Computed values

compound  space group  method  remark  result  lab value
sodium copper oxide (Na₄CuO₃)  #9  r2SCAN+U with independent particles and r2SCAN+U's gap  -  spread of the onset of absorption between polarisations 0.67 eV; electronic permittivity by independent particles 3.40; absorption coefficient at 589 nm 2.31 per μm  -
BCsLi₂S₃  #62  HSE06+D3  -  calculated least direct gap 4.20 eV; density 2.79 g/cm³; energy above competing phases -1 meV/atom  -
intermetallic Zr₃Ga₅(112) slab  #63  r2SCAN  -  work function 4.44 eV  -
alpha-La₂O₉W₂  -  HSE06  -  lattice thermal conductivity along a at 300 K by the Boltzmann equation in HSE06 2.16 W/(m K); lattice thermal conductivity along b at 300 K by the Boltzmann equation in HSE06 1.74 W/(m K); lattice thermal conductivity along c at 300 K by the Boltzmann equation in HSE06 1.88 W/(m K); free path beyond which half of the heat is carried at 300 K by the Boltzmann equation in HSE06 13.3 nm; mean lattice thermal conductivity with one isotope of each element at 300 K by the Boltzmann equation in HSE06 1.96 W/(m K); share of the heat-carrying phonons' scattering that is by four-phonon collisions at 300 K by the Boltzmann equation in HSE06 6.0 %  -
lautite (AsCuS)  #62  r2SCAN  -  density 4.90 g/cm³; energy above competing phases -12 meV/atom; cohesive energy 3.48 eV/atom; states at Fermi level 0.02 per eV per atom  AsCuS (lautite, Pna21): density = 4.9 g/cm³
NiCrO₄·H₂O(110) slab  #15  r2SCAN+U  -  surface energy 0.59 J/m2  -
sillimanite (Al₂O₅Si)  #62  DD-RSH-CAM  -  calculated band gap 9.55 eV  band gap = 9.1 eV (single crystal, XPS valence edge plus core-level electron energy loss onset)
L12 CrPt3  Pm-3m  r2SCAN+rVV10  the magnetic order is undecided  net magnetic moment 0.73 μB/atom  saturation moment per atom = 0.545 μB (Cu3Au type, 0 K, ordered state)
Li2ThAu4  I4/mmm  r2SCAN  -  net magnetic moment 0.00 μB/atom  -
titanium molybdenum carbide (TiMoC₂)  #194  r2SCAN  -  shear modulus 220 GPa; Young's modulus 535 GPa  -
spinel trihafnium tetranitride  -  DD-r2SCANH with spin-orbit coupling  -  calculated band gap 2.09 eV  Hf3N4 (cubic (c-Hf3N4), I-43d): band gap = 1.8 eV
PtTe  R-3m  r2SCAN  -  resistivity at 300 K of a square wire 8 nm wide in r2SCAN 23.1 μΩ cm  -
La2Cu2Hg  Cmmm  r2SCAN  -  formation energy -0.34 eV/atom  -
AlCNSi  #156  r2SCAN  -  electronic permittivity 5.36; lowest optical vibration at Γ 258 cm⁻¹; highest vibration at Γ, with the longitudinal shift 981 cm⁻¹; mean frequency of the polar vibrations 693 cm⁻¹  -
Cd2V2O7  C2/m  r2SCANh  without LO-TO splitting  highest zone-center phonon frequency 951 cm-1  -
AgAl₃As₂Te₂(113̄) slab  #8  r2SCAN  -  surface energy 0.43 J/m2  -
Zr2Se3S3  Pm  r2SCAN  -  electronic permittivity by r2SCAN 8.56  -
alpha-cadmium indium selenide(112) slab  -  r2SCAN+rVV10  -  surface energy 0.61 J/m2  -
CdCu₂Se₃SiTe  #8  r2SCAN  -  electronic permittivity by r2SCAN 9.11  -
high-temperature clinoenstatite (magnesium metasilicate)  -  r2SCAN  -  lattice thermal conductivity in its best direction at 300 K by the Boltzmann equation in r2SCAN 12.14 W/(m K)  -
Al₂C₃Ti₅ MAX phase(011̄2) slab  -  r2SCAN  -  surface energy 2.10 J/m2  -
Ti5Ru  P4/mmm  r2SCAN  -  density 5.75 g/cm³; energy above competing phases 56 meV/atom; cohesive energy 5.19 eV/atom; states at Fermi level 1.03 per eV per atom  -
intermetallic Zr₄AuIn₃  #123  r2SCAN  -  resistivity times mean free path 16.0 10⁻¹⁶ Ω m²; resistivity times mean free path, along the best axis 12.6 10⁻¹⁶ Ω m²; resistivity times mean free path, along the worst axis 34.5 10⁻¹⁶ Ω m²; spin polarisation of the current, negative for the minority spin 0.00 %  -
GeNaTe₂  #2  r2SCAN  -  lattice thermal conductivity along a at 300 K by the Boltzmann equation in r2SCAN 0.49 W/(m K); lattice thermal conductivity along b at 300 K by the Boltzmann equation in r2SCAN 0.63 W/(m K); lattice thermal conductivity along c at 300 K by the Boltzmann equation in r2SCAN 0.93 W/(m K); free path beyond which half of the heat is carried at 300 K by the Boltzmann equation in r2SCAN 18.4 nm; mean lattice thermal conductivity with one isotope of each element at 300 K by the Boltzmann equation in r2SCAN 0.77 W/(m K); share of the heat-carrying phonons' scattering that is by four-phonon collisions at 300 K by the Boltzmann equation in r2SCAN 13.3 %  -
C₃OZr₄  #65  phonons alone in PBEsol, at 300 K  -  mean free path of electrons at 300 K 9.8 nm  -
CuZn2BO4  I-42m  HSE06  -  calculated least direct gap 2.26 eV; density 5.66 g/cm³; energy above competing phases 79 meV/atom  -
strontium zinc oxide (SrZn₇O₈)  #156  HSE06  -  calculated band gap with spin-orbit coupling 2.67 eV; density 5.43 g/cm³; energy above competing phases 57 meV/atom  -
BaCr2O6  Cmcm  r2SCAN+U  -  density 4.33 g/cm³; energy above competing phases 81 meV/atom  -
intermetallic CaZn₁₁  #141  r2SCAN  -  volume 15.5 Å³/atom  -
magnesium scandium sulfide (MgSc₂S₃)  #164  isotropic Eliashberg theory in r2SCAN  -  superconducting temperature by isotropic Eliashberg theory in r2SCAN 2.5 K  -
La2MgSb4  P-4m2  r2SCAN  -  density 6.04 g/cm³; energy above competing phases 27 meV/atom; cohesive energy 3.80 eV/atom; states at Fermi level 0.21 per eV per atom  -
La7Nb3W4O30  P-1  MPB, on r2SCAN with the gap of HSE06  -  shortest wavelength at which a waveguide's dispersion is anomalous 586 nm  -